compound & space group & method & cell volume per atom [Å³/atom] & experiment \\
\hline
NiGe & Pm$\bar{3}$m, no. 221 & SevenNet-l3i5 (machine-learned potential) & 13 & NiGe (Pnma): volume = 13.40 Å³/atom (diffraction) \\